According to PBEsol, wurtzite GaN has a Debye temperature from elastic constants of 618.1 K. Measurements on GaN (P63mc) find a Debye temperature of 600 K (298 K).

At the HSE03+SOC level, FrLaO2 [P63/mmc] shows a calculated E_g (direct) of 3.799 eV.

According to r²SCAN, Pb2MgSnTe4 [P4mm] (on the lattice of Pb2CdSnTe4) (remark: without LO-TO splitting) has a maximum zone-center phonon frequency (no LO-TO splitting) of 192 1/cm.

At the rVV10 level, Te2Se [P63mc] (+1% strain applied along the [1-100] axis) shows a volume per atom of 31 A^3/atom.

According to HSE06, Pd2AuIn intermetallic [P4/mmm] has a DOS within ~0.2 eV of E_F of 0.162 states/eV per atom and an avg. Fermi velocity v_F of 7.310 10⁵ m/s.

At the PET-OMat-S (machine-learned potential) level, the cerium copper germanide CeCuGe [P63/mmc] shows a volume per atom of 21 A^3/atom. As measured, it has a volume of 21.15 Å³/atom (diffraction).

According to PET-MAD-S 1.6 (machine-learned potential), LaZn3 [P63/mmc] has a volume per atom of 21 A^3/atom.

At the r²SCAN level, Sr2SnO4 [Cmce] (-2% biaxial strain in the (100) plane) shows an energy relative to the unstrained structure of 9.627 meV per atom and an avg. in-plane stress (+ = tension) of -5.357 GPa.

At the evGW0@r²SCAN level, Ga8NP7 [P-4m2] (fixed Al8NP7 cell) shows a calculated energy band gap of 1.4 eV.

According to r²SCAN, TaCo2Al [Fm-3m] (-2.25% biaxial strain in the (001) plane, other dimensions held) has a net spin moment of 0.5 Bohr magnetons per atom. Experimentally, unstrained TaCo2Al (Fm-3m) has a saturation moment per atom of 0.375 μB.

At the PET-OMAD-S (machine-learned potential) level, the scandium silver sulfide ScAgS2 [P-421m] (remark: without LO-TO splitting) shows a maximum zone-center phonon frequency (no LO-TO splitting) of 313 1/cm.

According to evGW@r²SCAN, the rubidium yttrium scandium selenide Rb2YScSe4 [P2/m] (+2.4% strain applied along the [001] axis) has a calculated E_g (direct) of 3.771 eV.